Simulation summary

Ni2 Te1 (space group Cmcm, #63) / optB86b-vdW / mean density of states in a window of roughly ±0.2 eV centred on E$_F$: 1.114 states/eV per atom
Cu6 Ge1 Li1 (space group P$\bar{6}$m2, #187) / r²SCAN+rVV10 / mean density of states in a window of roughly ±0.2 eV centred on E$_F$: 0.261 states/eV per atom
Ag1 Cu2 W1 (space group P4/mmm, #123) / PBEsol / mean density of states in a window of roughly ±0.2 eV centred on E$_F$: 0.552 states/eV per atom / average band velocity magnitude at E$_F$: 4.898 10⁵ m/s / Hill shear modulus: 63.07 GPa / Young's modulus (Voigt–Reuss–Hill average): 169.8 GPa / C11: 316.5 GPa / C12: 120.5 GPa
Be5 Sc1 (space group P6/mmm, #191) / PBEsol+SOC / mean density of states in a window of roughly ±0.2 eV centred on E$_F$: 0.282 states/eV per atom
Au2 In1 Ta2 (space group I4/mmm, #139) / r2SCAN / mean density of states in a window of roughly ±0.2 eV centred on E$_F$: 0.801 states/eV per atom / intraband plasma frequency ω$_p$ (isotropic average): 5.461 eV / ab-plane unscreened plasma frequency: 5.972 eV / Drude plasma energy ħω_p along the c axis: 4.258 eV / direction-averaged ρλ: 9.031 10⁻¹⁶ Ω m² / (ρλ)_ab: 7.661 10⁻¹⁶ Ω m²
Pb1 Sc3 (space group P6$_3$/mmc, #194) / optB86b-vdW / mean density of states in a window of roughly ±0.2 eV centred on E$_F$: 1.960 states/eV per atom
Mo1 Nb3 W4 (space group Cm, #8), +1.5% equibiaxial strain in (001), other strain components zero / r2SCAN / mean density of states in a window of roughly ±0.2 eV centred on E$_F$: 0.495 states/eV per atom / ΔE vs. the undeformed cell: 13.05 meV/atom / average of the two in-plane principal stresses (tension taken as positive): 8.099 GPa
C2 Ge3 Si5 (space group R3m, #160), at 6 GPa / r²SCAN+SOC / mean density of states in a window of roughly ±0.2 eV centred on E$_F$: 0.123 states/eV per atom
Ag2 Cu3 Ta1 (space group P4mm, #99) / HSEsol+SOC / mean density of states in a window of roughly ±0.2 eV centred on E$_F$: 0.426 states/eV per atom
NiAs-type TiAs (space group P63/mmc) / optB88-vdW / mean density of states in a window of roughly ±0.2 eV centred on E$_F$: 0.848 states/eV per atom / average band velocity magnitude at E$_F$: 2.810 10⁵ m/s
Pd1 Pt7 (space group Fm$\bar{3}$m, #225) / LDA / mean density of states in a window of roughly ±0.2 eV centred on E$_F$: 1.781 states/eV per atom
Nb1 Pt1 (space group P4/nmm, #129), cell parameters taken from WPt / LDA / mean density of states in a window of roughly ±0.2 eV centred on E$_F$: 0.581 states/eV per atom / average band velocity magnitude at E$_F$: 5.272 10⁵ m/s
epsilon1-Cu$_3$Ge / SCAN / mean density of states in a window of roughly ±0.2 eV centred on E$_F$: 0.265 states/eV per atom
Si4 Ti1 Zr5 (space group P4/m, #83) / LDA / mean density of states in a window of roughly ±0.2 eV centred on E$_F$: 0.839 states/eV per atom
In2 Sb1 Te1 (space group P4/mmm, #123) / MS2 / mean density of states in a window of roughly ±0.2 eV centred on E$_F$: 0.362 states/eV per atom / average band velocity magnitude at E$_F$: 9.563 10⁵ m/s
Ga1 Nb1 Ru3 Ti1 (space group Amm2, #38), uniaxial strain ∥ [001]: -3% / HSEsol / mean density of states in a window of roughly ±0.2 eV centred on E$_F$: 0.112 states/eV per atom / ΔE vs. the undeformed cell: 13.99 meV/atom / longitudinal stress in uniaxial tension (+) or compression (−): -10.57 GPa
Mg2 Pd3 Sb1 (space group P$\bar{3}$m1, #164), biaxially strained by +1.2% in the (0001) plane / HSE06 / mean density of states in a window of roughly ±0.2 eV centred on E$_F$: 0.302 states/eV per atom / average of the two in-plane principal stresses (tension taken as positive): 2.254 GPa
Mg1 Ni1 Pt1 Zn1 (space group F$\bar{4}$3m, #216), cell parameters taken from MgIrPtZn / PBEsol / mean density of states in a window of roughly ±0.2 eV centred on E$_F$: 0.495 states/eV per atom / maximum site-projected spin moment: 0.000 μ_B / intraband plasma frequency ω$_p$ (isotropic average): 5.947 eV / direction-averaged ρλ: 9.456 10⁻¹⁶ Ω m²
Hf3 Mg1 N4 (space group Pm$\bar{3}$m, #221) / PBEsol / mean density of states in a window of roughly ±0.2 eV centred on E$_F$: 0.158 states/eV per atom / Hill shear modulus: 186.7 GPa / Young's modulus (Voigt–Reuss–Hill average): 451.4 GPa / C11: 548.8 GPa / C12: 113.6 GPa / C44: 168.5 GPa
Co1 In3 Ni2 (space group Cmmm, #65) / r²SCAN+rVV10 / mean density of states in a window of roughly ±0.2 eV centred on E$_F$: 0.558 states/eV per atom
CsCl-type TiRe / r2SCAN / mean density of states in a window of roughly ±0.2 eV centred on E$_F$: 0.762 states/eV per atom / average band velocity magnitude at E$_F$: 6.122 10⁵ m/s / intraband plasma frequency ω$_p$ (isotropic average): 7.770 eV / direction-averaged ρλ: 6.271 10⁻¹⁶ Ω m²
Fe1 Mn2 Pd1 (space group Pmm2, #25), at 4 GPa / WC (remark: doubtful: the cells may be in different spin or electronic states, so their differences needn't come from the stated change) / mean density of states in a window of roughly ±0.2 eV centred on E$_F$: 1.202 states/eV per atom / average band velocity magnitude at E$_F$: 2.010 10⁵ m/s
NbRuMo2 (space group P4/mmm) / PBEsol / mean density of states in a window of roughly ±0.2 eV centred on E$_F$: 1.032 states/eV per atom / average band velocity magnitude at E$_F$: 3.831 10⁵ m/s / Hill shear modulus: 94.15 GPa / Young's modulus (Voigt–Reuss–Hill average): 252.4 GPa / C11: 383.7 GPa / C12: 195.9 GPa
ScCdNi4 (space group F-43m), +2% uniaxial strain along [001], other dimensions held / PBEsol / mean density of states in a window of roughly ±0.2 eV centred on E$_F$: 0.710 states/eV per atom / ΔE vs. the undeformed cell: 3.928 meV/atom / longitudinal stress in uniaxial tension (+) or compression (−): 4.710 GPa
Au1 Pt5 (space group P4/mmm, #123), biaxially strained by +2.4% in the (001) plane / WC / mean density of states in a window of roughly ±0.2 eV centred on E$_F$: 1.464 states/eV per atom
Ag1 Al1 Ca1 Zn2 (space group Imm2, #44) / PBEsol / mean density of states in a window of roughly ±0.2 eV centred on E$_F$: 0.485 states/eV per atom / intraband plasma frequency ω$_p$ (isotropic average): 6.981 eV / direction-averaged ρλ: 8.897 10⁻¹⁶ Ω m²
Mn2 P1 (space group I4/mcm, #140), shear strain of +3.6% between the [001] and [110] directions / r2SCAN / mean density of states in a window of roughly ±0.2 eV centred on E$_F$: 1.060 states/eV per atom / ΔE vs. the undeformed cell: 4.715 meV/atom / shear component of the stress tensor: 3.929 GPa
Sb3 Sr1 (space group C2/m, #12) / PBEsol / mean density of states in a window of roughly ±0.2 eV centred on E$_F$: 0.148 states/eV per atom / Hill shear modulus: 14.79 GPa / Young's modulus (Voigt–Reuss–Hill average): 38.77 GPa / VRH Poisson's ratio: 0.311 / longitudinal wave speed c$_L$ in a polycrystal: 3.038 km s⁻¹ / speed of sound (shear waves, polycrystal): 1.592 km s⁻¹
Al2 Fe1 Rh3 (space group P4/mmm, #123), uniaxial strain ∥ [100]: -1.5% / PBEsol+SOC / mean density of states in a window of roughly ±0.2 eV centred on E$_F$: 0.515 states/eV per atom / maximum site-projected spin moment: 3.118 μ_B / maximum absolute local orbital moment: 0.065 μ_B
Al1 In3 N1 Sb3 (space group Cm, #8) / PBEsol / mean density of states in a window of roughly ±0.2 eV centred on E$_F$: 0.332 states/eV per atom
Pb2 Se2 Te1 Zn1 (space group P$\bar{3}$m1, #164) / LDA / mean density of states in a window of roughly ±0.2 eV centred on E$_F$: 0.053 states/eV per atom
L10 CoPt, uniaxial strain ∥ [001]: +1% / HSE06 / mean density of states in a window of roughly ±0.2 eV centred on E$_F$: 0.396 states/eV per atom / spin polarization near E$_F$: -43.81 % / maximum site-projected spin moment: 2.360 μ_B [observed: CoPt (P4/mmm): ordered moment = 1.7 μB (for Co, on a powder)]